Simulation summary

With r2SCAN+D4, we obtain for CsGaSe2 [C2/c, #15] a directional harmonic mean hole mass ⟨1/m_h*⟩⁻¹ of 1.428 mₑ.
With HSE06, we obtain for WCu3 [Pm-3m] (on the lattice of WRu3) a theoretical band gap of 0.00 eV.
Calculations on CsNa2SbSeS3 [Cm, #8] with r2SCAN+SOC yield a volume of 30.9 Å³ per atom.
Calculations on Sc3Ni2Zn [P4/mmm, #123] with rMS-RPBEl yield a formation enthalpy of -0.44 eV per atom.
With PET-OMAD-S (machine-learned potential), we obtain for ZnIn3AsTe4 [P1, #1] a lowest zone-centre optic mode frequency (negative when imaginary) of 53.12 cm⁻¹.
With HSE06+D3(BJ), we obtain for 1T-hafnium diselenide (-0.8% uniaxial strain along [11-20]) a theoretical lowest direct band-gap energy E_dir of 2.001 eV, an elastic strain energy of 0.647 meV atom⁻¹ and a uniaxial normal stress (compression negative) of -1.042 GPa. As measured, unstrained HfSe2 (1T, P-3m1) has a smallest direct gap of 2.02 eV (reflectivity).
With PET-MAD-S 1.6 (machine-learned potential), we obtain for Mg3CdPd6Si2 [R3m, #160] a bulk modulus K of 113 GPa.
Calculations on FeCo2Pt6Ni3 [C2/m, #12] with EAM (force field) yield a v_t (polycrystal) of 1.887 km/s and a Debye temperature from elastic constants of 271.5 K.
Calculations on CaLa2SbN [P4/mmm, #123] with PBEsol yield a volume of 24.3 Å³ per atom.
Calculations on IrNi2ZnB [P4/mmm] with r2SCAN yield a volume of 11.6 Å³ per atom.
Calculations on La2GeCN4F2 [C2/m, #12] with PBEsol yield a bulk modulus K of 59 GPa.
Calculations on La3YAs4 [Cmmm, #65] with r2SCAN+rVV10 (remark: doubtful: it includes the strain energy of another functional's geometry) yield a formation enthalpy of -1.83 eV per atom.